Calculated properties

Compound  Symmetry  System  Functional  Remark  Calculated band gap [eV]  measured
Ti2CoPd  P4/mmm  -  v2-sregTM  -  0.00  -
TiPtO₄  C2/m  -  LDA  -  0.95  -
F (fluorine)  Cmce  at 8 GPa  B3LYP  -  6.21  -
BaLa₄Y₄  I4/mmm  on the lattice of BaEu4Y4  HSE06  -  0.00  -
CBr4  I-42m  at 1 GPa  HISS+SOC  -  4.52  -
NaTaF6  Fm-3m  +2% biaxial strain in the (111) plane  r2SCAN  -  7.00  -
Al2Se3  Pna21  -1.6% uniaxial strain along [100]  PBEsol  -  1.03  unstrained Al2Se3 (defect wurtzite, P63mc): band gap = 3.1 eV (300 K)
ordered Cd₀.₂Zn₀.₈O  I4/mmm  +1% biaxial strain in the (001) plane  r2SCAN  -  0.63  -
C₄H₂N₂O₄  P2₁/c  at 1.5 GPa  r2SCAN+D3(BJ)  -  2.45  -
Ca₃IrO₆  Fm3̄m  -  SCAN  -  0.00  -
Sb2AsTe  C2/m  -  r2SCAN  -  0.00  -
Ba₃Ga₄Si₂  C2/m  -  PBEsol  -  0.00  -
BaPbTa2O6  P4/mmm  -  r2SCAN+rVV10  -  0.00  -
YZrTiNi₉  R3m  +1% biaxial strain in the (0001) plane  HSE06  -  0.00  -
RbAgCu₂H₄  F4̄3m  -  LDA  -  0.00  -
CBr2Se4  Pna21  -1.5% uniaxial strain along [010]  DSH  -  2.94  -
Cs2YbBrCl3  C2/m  -  r2SCAN  4f levels left out  5.53  -
MnIrZn4  Immm  -  HSE12  not the ground state  0.00  -
CsErTe₂  R3̄m  -  PBEsol  -  0.00  -
Sn2TiO4  P42/mbc  +1.5% uniaxial strain along [110]  mBEEF  -  1.29  unstrained Sn2TiO4 (P42/mbc): band gap = 1.5 eV (powder, surface photovoltage spectroscopy)
MgCuSTe  P4/mmm  at 1.5 GPa  SCAN  -  0.00  -
C4H20Cl6Ir2O6  P-1  +3% uniaxial strain along [100]  HSE12  -  4.28  -
gamma-CuTi-type TiAg  -  -0.8% uniaxial strain along [110]  LDA  -  0.00  -
KSbN₂  Fd3̄m  -  HSE06  -  1.47  -